| crystal | symmetry | system | method | remark | result | experiment |
|---|---|---|---|---|---|---|
| LaAg2AlPb | I4mm | 1 + 1 superlattice | DFT-HSE06 | - | theoretical band gap 0.00 eV | - |
| Ba2ZrTiO6 | #123 | 1/1 superlattice | DFT-PBEsol | - | theoretical band gap 1.83 eV | Ba2ZrTiO6 (alloy, Pm-3m): band gap = 3.3 eV (diffuse reflectance) |
| Ba2MgCu3P4 | #115 | - | DFT-PBEsol | - | E_form -0.66 eV per atom | - |
| Ti2AlO | #194 | - | DFT (LDA) | - | density of states within about 0.4 eV of the Fermi energy 0.605 states/eV per atom | - |
| NiCo3Al2 | #123 | - | DFT-r2SCAN | - | density of states within about 0.4 eV of the Fermi energy 0.647 states/eV per atom; spin polarisation near the Fermi level -54.72 %; maximum spin magnetic moment on a single atom 1.314 Bohr magnetons | - |
| TiSeS | #74 | 1/1 superlattice | TPSS | - | reflectance R at λ = 589 nm 34.77 %; real refractive index (589 nm) 2.441; optical constant k at λ = 589 nm 1.769; real refractive index (193 nm) 0.935; optical constant k at λ = 193 nm 1.426 | - |
| VPd2Pt2 | #85 | 2/2 superlattice | DFT-r2SCAN | - | density of states within about 0.4 eV of the Fermi energy 1.028 states/eV per atom | - |
| Hg3S2Se | #9 | - | PET-MAD-S 1.6 (machine-learned potential) | - | E_form -0.24 eV per atom | - |
| SnHgSe2 | - | sheet, two layers, turned 180°, Se over Sn | PBEsol+D3 | doubtful | work function 4.34 eV | - |
| Ta3W3Au2 | #155 | 1/1 superlattice | DFT-r2SCAN | - | D_calc 18.34 g/cm3; average nearest-neighbor distance 2.632 Å; unit-cell parameter a 7.252 Å; c 8.873 Å; avg. distance from Ta to its 14 NNs 2.986 Å; avg. distance from W to its 14 NNs 2.974 Å | - |
| LaVN2 | #123 | - | DFT-PBEsol | - | density of states within about 0.4 eV of the Fermi energy 0.403 states/eV per atom; Hill-averaged shear modulus G_H 130.5 GPa; polycrystalline Young's modulus (Hill) 318.4 GPa; elastic stiffness constant C11 464.2 GPa; elastic stiffness constant C12 144.1 GPa; elastic stiffness constant C13 87.55 GPa | - |
| MoWPt4 | #59 | 2/2 superlattice | OFR2 | doubtful: it includes the strain energy of another functional's geometry | E_form -0.37 eV per atom | - |
| Y2H2ClI3 | #156 | - | HSE06+D3 | - | unit-cell parameter a 3.918 Å; c 15.19 Å; D_calc 4.899 g/cm3; average nearest-neighbor distance 2.640 Å; avg. distance from Y to its 3 NNs 2.262 Å | - |
| TlAgSe | #129 | - | DFT-HSE06 | - | strong-absorption onset (α = 10 μm⁻¹) 1.530 eV; reflectance R at λ = 589 nm 34.30 %; real refractive index (589 nm) 3.670; optical constant k at λ = 589 nm 0.731; real refractive index (193 nm) 1.773; optical constant k at λ = 193 nm 1.893 | - |
| Hf2CoNi | #38 | - | DFT-r2SCAN | - | density of states within about 0.4 eV of the Fermi energy 0.718 states/eV per atom | - |
| AuIn2 | #194 | - | PET-OMAD-S (machine-learned potential) | - | mean atomic volume 22.5 Å^3/atom | AuIn2 (Fm-3m): volume = 22.91 Å³/atom (diffraction) |
| W2RhCo | P4/mmm | - | SevenNet-l3i5 (machine-learned potential) | - | bulk elastic modulus 329 GPa | - |
| NbWFe2Co8 | #115 | 2/2 superlattice | PET-OMat-S (machine-learned potential) | - | mean atomic volume 11.9 Å^3/atom | - |
| InSn | P-3m1 | 4 + 4 superlattice | DFT-r2SCAN | - | D_calc 7.269 g/cm3; avg. distance from In to its 12 NNs 3.342 Å; avg. distance from Sn to its 12 NNs 3.366 Å | - |
| LaCmCl6 | #174 | - | MVS | - | maximum spin magnetic moment on a single atom 6.556 Bohr magnetons | - |
| MoIrCo2 | Amm2 | - | DFT-PBEsol | - | density of states within about 0.4 eV of the Fermi energy 0.872 states/eV per atom; spin polarisation near the Fermi level 2.08 %; maximum spin magnetic moment on a single atom 0.529 Bohr magnetons | - |
| GeSb2Se4 | - | sheet, bilayer, one layer rotated by 180°, Se directly above Ge | DFT-HSE06 | - | theoretical band gap 0.00 eV | - |
| NbSeSH | R3m | 2 + 2 superlattice | SevenNet-0+D3(BJ) (machine-learned potential) | - | E_form -0.80 eV per atom | - |
| Ru2CoNi2Al3 | #160 | - | HISS | - | theoretical band gap 0.00 eV | - |
| Co3Ni3Pt2 | Pmmn | 2 + 2 superlattice | PBEsol+DMFT | - | largest paramagnetic-state d-shell local moment at long times 1.062 Bohr magnetons; max. instantaneous d moment 1.713 Bohr magnetons; mass enhancement factor 2.357 | - |
| B19 TiAu | Pmma | - | DFT-PBEsol | - | E_form -0.44 eV per atom | - |
| LaRhIn2 | #63 | - | DFT-r2SCAN | - | E_form -0.77 eV per atom | - |
| Ti6ZnSn | #123 | 1/1 superlattice | DFT-r2SCAN | - | D_calc 5.770 g/cm3; average nearest-neighbor distance 2.847 Å; unit-cell parameter a 4.091 Å; c 8.105 Å; avg. distance from Sn to its 12 NNs 2.916 Å; avg. distance from Zn to its 12 NNs 2.852 Å | - |
| IrPtSi2 | #26 | 3/3 superlattice | DFT-HSE06 | - | E_form -0.88 eV per atom | - |
| GeSe2 | #137 | - | HSE06+D3(BJ) | - | theoretical band gap 1.12 eV | GeSe2 (P21/c): band gap = 2.74 eV (at an unstated temperature) |
| Sr3Ca3Zn2 | #47 | 1/1 superlattice | DFT-r2SCAN | - | D_calc 2.841 g/cm3; average nearest-neighbor distance 3.430 Å; unit-cell parameter a 5.496 Å; b-axis length 5.532 Å; c 9.878 Å; avg. distance from Sr to its 12 NNs 3.863 Å | - |
| Ta2Co | #140 | - | PET-OMat-S (machine-learned potential) | - | mean atomic volume 15.5 Å^3/atom | volume = 15.49 Å³/atom (diffraction) |